First-principles data

cubic BaTiO3 (Pm-3m), +2.4% biaxial strain in the (110) plane by GW (G0W0 from PBE) => calculated smallest direct gap 2.852 eV [experiment: unstrained BaTiO3 (Pm-3m): band gap 3.41 eV (thermal gap from high-temperature equilibrium conductivity (above 600 C), conductivity minimum vs PO2)]
PbZnS$_{2}$ (R3m, no. 160) by r²SCAN => calculated smallest direct gap 1.417 eV
LaAlO$_{3}$ (Imma, no. 74) by GGA-PBEsol => calculated smallest direct gap 3.776 eV [experiment: LaAlO3 (R-3c): band gap 5.6 eV (single crystal, optical measurement)]
BaSrHfTiO6 (P4/nmm), -2.25% biaxial strain in the (001) plane, other dimensions held by GGA-PBE => calculated smallest direct gap 1.893 eV
P$_{2}$S$_{3}$ (Pnma, no. 62), on the lattice of P2Se3 by HSE06@PBE => calculated smallest direct gap 1.367 eV
BiSbSTe$_{2}$ (R3m, no. 160) by PBEsol+D3(BJ) => calculated smallest direct gap 0.281 eV
rock-salt BaS (Fm-3m) by GW (G0W0 from PBE) => calculated smallest direct gap 3.639 eV [experiment: smallest direct gap 3.94 eV (NaCl structure, 2 K, at X)]
A-type Y$_{2}$O$_{3}$ by PBE0@PBE => calculated smallest direct gap 6.796 eV [experiment: Y2O3 (Ia-3): band gap 5.5 eV]